First-principles data

According to vdW-DF2, Hf3GeO8 (space group C2/m) has a hole mass (harmonic mean over directions) of 1.994 m_e. According to DFT (LDA), GaBSb₂ (space group R3m, no. 160) (keeping the InBSb₂ lattice) has a density of states within about 0.2 eV of the Fermi level of 0.085 states/eV per atom. According to r²SCAN+D4, Mg₃H₄O₅ (space group P-3m1, no. 164) has a volume of 8 Å³/atom. According to DFT-PBE, YScGaN₃ (yttrium scandium gallium nitride) (space group P3m1, no. 156) has a mean electron mass of 0.37 m_e. According to MACE-MPA-0 (machine-learned potential), SnSi₅C₆ (space group R3, no. 146) ((0001) plane strained biaxially by -0.8%) has an energy relative to the unstrained cell of 2.220 meV/atom and a mean in-plane stress, positive in tension of -3.989 GPa. At the PW91 level, SrAl₂TiO₆ (strontium aluminum titanium oxide) (space group R32, no. 155) (under an applied pressure of 7.5 GPa) (remark: doubtful) shows a mean electron mass of 1.92 m_e. According to DFT-PBE, ZrHf₂SiS₈ (space group Cm, no. 8) has an energy of formation of -1.1 eV/atom. According to DFT-PBE, TiAl2 (space group Cmmm) (+1.5% biaxial strain in the (001) plane, other dimensions held) has a density of states within about 0.2 eV of the Fermi level of 0.456 states/eV per atom, an energy relative to the unstrained cell of 5.693 meV/atom and a mean in-plane stress, positive in tension of 3.581 GPa. According to DFT-PBEsol, NbVN₂ (niobium vanadium nitride) (space group Pmm2, no. 25) has a volume of 10 Å³/atom. At the DFT-PBE level, BaCaF₄ (barium calcium fluoride) (space group R-3m, no. 166) shows a volume of 17 Å³/atom. Measurements on Nb2O5 (C2/c) find a volume of 11.91 Å³/atom (diffraction). At the DFT-r2SCAN level, Nb₂O₅ (niobium oxide) (space group Cm, no. 8) shows a volume of 13 Å³/atom. At the GW (G0W0 from PBE) level, GeSi3 (space group P-4m2) shows a calculated band gap of 0.9 eV. At the DFT-PBEsol level, HgZnS2 (space group R3m) (-0.8% biaxial strain in the (11-20) plane) shows a lattice constant c of 19.50 Å, a density of 6.220 g/cm³, a mean distance to the nearest neighbour of 2.368 Å, a shortest distance from Zn to its first shell of neighbours of 2.299 Å, a longest distance from Zn to its first shell of neighbours of 2.382 Å and a strain normal to the (11-20) plane of 0.809 %. When SiC (P63mc) is measured, the volume is 10.36 Å³/atom (6-layer polytype, diffraction). According to Tersoff (force field), moissanite-6H (SiC) (P63mc (form 1) before relaxation) has a volume of 10 Å³/atom. At the DFT-PBEsol level, Al₃InO₆ (aluminum indium oxide) (space group Pc, no. 7) shows a volume of 9 Å³/atom. In the lab, unstrained Ag2O (Pn-3m) shows a highest zone-centre phonon of 540 cm⁻¹ (powder, 300 K, far-infrared absorption). According to DFT-PBE, cuprite-type Ag₂O (-0.8% [110] uniaxial strain) (remark: without LO-TO splitting) has a top optical phonon of 516 cm-1. At the DFT-PBEsol level, the Ru-Co-Al compound RuCoAl₂ (space group P4/mmm, no. 123) shows a lowest optical phonon at the zone centre (negative if imaginary) of 183.1 cm⁻¹. According to HSE06@PBE, a 2D sheet of InBi₂SbSe₆ has a calculated band gap of 1.3 eV. At the r²SCAN+D3(BJ)-ATM level, HfTiS₄ (hafnium titanium sulfide) (space group P-3m1, no. 164) shows a bulk modulus of 38 GPa. In the lab, SnK2Cl6 (cubic, Fm-3m) shows a formation enthalpy of -1482 kJ/mol. According to MACE-MPA-0 (machine-learned potential), tetragonal SnK₂Cl₆ has an energy of formation of -1.6 eV/atom. According to DFT-PBE, Ga2AlP2Sb (space group P3m1) has an elastic constant C44 of 34.33 GPa, a Poisson's ratio (Hill average) of 0.262, a longitudinal speed of sound in a polycrystal of 5.237 km/s, a transverse speed of sound in a polycrystal of 2.976 km/s and an elastic Debye temperature of 343.0 K. At the DFT-PBEsol level, Pb₂SnTiO₆ (lead tin titanium oxide) (space group P4mm, no. 99) shows a density of 8.540 g/cm³, a mean distance to the nearest neighbour of 2.047 Å, a lattice constant a of 5.614 Å, a lattice constant c of 4.176 Å and a mean distance from the Sn site to its 6 nearest neighbours of 2.066 Å. At the DFT-PBE level, SnCs₂GeI₆ (space group P4/m, no. 83) (-3% [001] uniaxial strain) shows a volume of 46 Å³/atom. According to DFT-r2SCAN, In₅PAs₄ (space group Cm, no. 8) ((001) plane strained biaxially by -3%) has a volume of 27 Å³/atom. At the MACE-MPA-0 (machine-learned potential) level, NbV2O6 (space group P-3m1) shows a shear modulus (Hill average) of 75.60 GPa, a Young's modulus (Hill average) of 203.7 GPa, an elastic constant C11 of 339.5 GPa, an elastic constant C12 of 155.4 GPa, an elastic constant C13 of 183.3 GPa and an elastic constant C33 of 279.8 GPa. According to DFT-PBEsol, Pb₃Ti₂SnO₉ (lead titanium tin oxide) (space group P4mm, no. 99) has an energy of formation of -2.1 eV/atom. According to PET-OMAD-S (machine-learned potential), GaCaGeH (space group P3m1, no. 156) (remark: without LO-TO splitting) has a top optical phonon of 1178 cm-1. According to GW (G0W0 from LDA), Cd₂MgS₃ (cadmium magnesium sulfide) (space group P3m1, no. 156) has a calculated smallest direct gap of 2.727 eV. At the DFT-PBEsol level, ZnCdGe₂O₆ (space group R3, no. 146) (remark: without LO-TO splitting) shows a top optical phonon of 673 cm-1. At the DFT (LDA) level, 1T-TiSe₂ (remark: without LO-TO splitting) shows a top optical phonon of 317 cm-1. At the DFT (LDA) level, Y2BAlN4 (space group Pmm2) shows a calculated band gap of 0.0 eV. At the PBEsol+D3(BJ)-ATM level, zinc-blende BeS (-2% [001] uniaxial strain) shows a static permittivity of 7.